crystal; symmetry; system; theory; result; experiment
gamma-PdCl2; -; temperature: 600, doping: 21; a constant relaxation time in r2SCAN with spin-orbit coupling; "n-type Seebeck coefficient S (CRTA, n = 10²¹ cm⁻³, T = 600 K) -85 uV/K; CRTA Seebeck coefficient α at a p-type doping level of 10²¹ cm⁻³ and 600 K 154 uV/K"; -
Cs2Te2; #71; -; r2SCAN+rVV10; "density 4.00 g/cm^3; energy above the convex hull of competing phases 76 meV per atom; cohesive energy (E_coh) 2.67 eV/atom"; -
Cd3PI2Br; #6; -; HSE06+D3; calculated bandgap energy 2.2 eV; -
Ru4BaKAs4; #65; -; r2SCAN, from the optical spectrum; intraband plasma frequency 3.00 eV; -
Bi5PbAg2Rb8; #1; -; r2SCAN+rVV10; "density 5.47 g/cm^3; cohesive energy (E_coh) 2.19 eV/atom; DOS(EF) 0.19 per eV per atom"; -
KSrCo2O4; I-4; -; r2SCAN+U; E_f -1.7 eV/atom; -
PtLaSi; #109; -; r2SCAN with spin-orbit coupling; average band spin splitting at the Fermi energy calculated with r2SCAN 145 meV; -
Al2Pd3Ba; #191; -; r2SCAN; "density 7.31 g/cm^3; cohesive energy (E_coh) 4.39 eV/atom; DOS(EF) 0.268 per eV per atom"; -
chalcopyrite MgSiAs2; I-42d; -; r2SCAN+rVV10; "min ω_opt(Γ) 83 1/cm; highest Γ-point phonon frequency including LO–TO splitting 418 1/cm"; -
FeB-type YCu; Pnma; -; r2SCAN; E_f -0.2 eV/atom; YCu (Pm-3m): formation enthalpy -39 kJ/mol
MgNaK3Cl6; #167; -; r2SCAN; E_f -2.2 eV/atom; -
MoO3-II; P21/m; -; r2SCAN; "density 4.60 g/cm^3; energy above the convex hull of competing phases 28 meV per atom; cohesive energy (E_coh) 5.58 eV/atom"; MoO3 (orthorhombic, Pnma): density 4.69 g/cm³, cohesive energy 2136 kJ/mol (atomization energy at 0 K)
orthorhombic KSCN; -; -; a symmetry test for piezoelectricity; "magnitude of the longitudinal piezoelectric coefficient d33 along c 0.0 pC/N; maximum thickness-mode coupling k_t² for longitudinal bulk acoustic waves 0.0 %; highest longitudinal piezoelectric charge constant 0.0 pC/N; maximum longitudinal piezoelectric constant e33 0.00 C/m²; largest thin-film transverse piezoelectric coefficient e31,f 0.00 C/m²; highest longitudinal piezoelectric g constant 0 mV m/N"; -
Cu6KS2; #139; -; r2SCAN+rVV10; "maximum plasma frequency over all directions 3.74 eV; range of the plasma energy ħω_p over all directions (highest minus lowest) 2.85 eV"; -
orthorhombic W3Lu2O12; -; -; r2SCAN; mean atomic volume 20 Å³ per atom; -
Mo2WTe2O15; #9; -; r2SCAN; "ion-clamped dielectric constant 5.37; greatest of the three principal refractive indices 2.44; largest principal Born effective charge of Mo 7.96 e"; -